{"compound": "CsGaHP3O10", "space_group": "P2/c", "method": "r²SCAN", "volume [Å³/atom]": 14.5, "measured": "volume 14.36 Å³/atom (295 K, diffraction)"}
{"compound": "K2Hf(OH)6", "space_group": "R-3", "method": "r²SCAN+rVV10", "electron density of states mass [m_e]": 0.47, "effective density of conduction states at 300 K [per cm³]": 8.2e+18, "distance to the next conduction band [eV]": 0.71, "hole mass [m_e]": 7.3, "hole density of states mass [m_e]": 21, "effective density of valence states at 300 K [per cm³]": 2.3e+21}